{"formula": "rhombohedral Pb5Se4Te", "sg": "No. 160", "xc": "SevenNet-0 (machine-learned potential)", "formation energy [eV/atom]": -0.44}
{"formula": "tetragonal Zr3Ru2Pt", "sg": "No. 123", "case": "biaxial ε_∥ = +2%, (001) plane", "xc": "PET-OMat-S (machine-learned potential)", "volume [Å³/atom]": 18.2}
{"formula": "orthorhombic TiV4Mo", "sg": "No. 65", "xc": "HISS", "calculated band gap [eV]": 0.00}
{"formula": "ZnPo", "sg": "F-43m", "xc": "r²SCAN", "lattice constant a [Å]": 6.326, "density [g/cm³]": 7.199, "mean distance to the nearest neighbour [Å]": 2.739, "measured": "a = 6.309 Å (X-ray powder diffraction), density = 7.2 g/cm³ (sphalerite)"}